Computed values

According to LDA, hexagonal BN (space group #187) ((0001)-plane biaxial strain: -1.6%) has a calculated Eg of 4.2 eV. Measurements on unstrained BN (P-6m2) find an optical gap of 6.04 eV (deep-UV cryogenic micro-photoluminescence of the exciton). At the PBE level, NiHg (space group Pm-3m) shows a calculated Eg of 0.0 eV. According to HSE06+D3(BJ)-ATM, hexagonal ZnSe (space group #186) (fixed ZnS cell) has a calculated Eg of 3.0 eV. Measurements on unstrained ZnSe (F-43m) find a band gap of 2.71 eV (direct). According to r²SCAN0, orthorhombic V2O5 (space group #55) has a calculated Eg of 3.4 eV. As measured, V2O5 (Pmmn) has a band gap of 2.06 eV (powder, diffuse reflectance). At the PBEsol level, orthorhombic W2MoO9 (space group #65) ((001) in-plane biaxial strain of +1.6%, no out-of-plane cell relaxation) shows a calculated Eg of 0.2 eV. At the GW (G₀W₀@PBE) level, 4H-SiC (space group P63mc) (at 12 GPa, started as P63mc (form 1)) shows a calculated Eg of 3.2 eV. In the lab, SiC (4H, P63mc) at ambient pressure shows a band gap of 3.1 eV (298 K). According to PBE0@PBE, monoclinic GaAl3PAs3 (space group #8) (uniaxial [010] strain of +1.6%, laterally clamped) has a calculated Eg of 2.6 eV. At the PBE level, tetragonal CsTlI2 (space group #123) shows a calculated Eg of 2.7 eV. At the GW (G₀W₀@PBEsol) level, cubic NaTaO3 (under an applied pressure of 16 GPa) shows a calculated Eg of 4.0 eV. Experiment gives NaTaO3 (perovskite, Pnma) at ambient pressure a band gap of 4.0 eV (powder, solid-state synthesis at 850 °C). According to PBE0@PBE, monoclinic Tl2Y2S3O (space group #6) has a calculated Eg of 2.7 eV. According to r²SCAN, trigonal SnSi7C8 (space group #156) (+4.5% shear deformation between [0001] and [1-100]) has a calculated Eg of 1.0 eV. According to HSE06, orthorhombic CuGaAsCl (space group #24) (under an applied pressure of 8 GPa) has a calculated Eg of 1.5 eV. According to vdW-DF-C09, trigonal Ti2SSe3 (space group #164) (P-3m1 configuration, 12% heteroatomic pairs) has a calculated Eg of 0.0 eV. According to revPBE, rhombohedral GaAl6P7 (space group #160) (uniaxial [1-100] strain of +3%, laterally clamped) has a calculated Eg of 1.6 eV. According to HSE06@PBE, GeSn5N8 (space group Pm) has a calculated Eg of 1.2 eV. According to r²SCAN, tetragonal Y2O2Te (space group #139) has a calculated Eg of 1.4 eV. According to AM05, CuInSTe (space group I212121) (+3.6% shear strain between [100] and [010]) has a calculated Eg of 0.0 eV. At the r²SCAN level, tetragonal TaO2H (space group #123) shows a calculated Eg of 1.8 eV. According to HSEsol, sulvanite-type Cu3NbS4 has a calculated Eg of 2.7 eV. According to HSE06@PBE, monoclinic SnGeSi8C10 (space group #6) (+1.8% shear deformation between [001] and [010]) has a calculated Eg of 1.9 eV. According to rev-vdW-DF2, SnGe3Te4 (space group Pm) (+3% biaxial strain in the (001) plane, other dimensions held) has a calculated Eg of 0.5 eV. According to PBE, hexagonal Ta2N (space group #194) has a calculated Eg of 0.0 eV. Measurements on Ta2N (phase not stated) find a band gap of 0 eV (metallic, no gap). At the HSE06@PBE level, tetragonal NbN (space group #109) ((100)-plane biaxial strain: +2%) shows a calculated Eg of 0.9 eV. Experiment gives unstrained NbN (δ, cubic, Fm-3m) a band gap of 0 eV (a metal, no gap). At the PBEsol level, rhombohedral In4AlP2Sb3 (space group #160) (fixed In4AlAs2Sb3 cell) shows a calculated Eg of 0.0 eV.